Crystal  Symmetry  System  Method  Volume [Å³ per atom]  experimental value
Ba₃Sn₂  P4₃2₁2  -0.5% axial strain in the [001] direction  r²SCAN  40.0  -
ZrSi₃C₂Ge₂  P3m1  -  PET-MAD-S 1.6 (machine-learned potential)  15.0  -
ZnIn2Te4  I-4  -0.5% biaxial strain in the (001) plane  LDA  31.6  -
AlBAs₂  P3m1  -  r²SCAN  18.2  -
BaBiO₃  Pm3̄m  -  r²SCAN  16.8  BaBiO3 (C2/m): volume = 16.51 Å³/atom (diffraction)
PbRuS₄  Cmmm  -  vdW-DF-cx  22.4  -
Al2TeSe  P4/mmm  -  LDA  20.7  -
CoCuO₄  Amm2  -  rev-vdW-DF2  9.1  -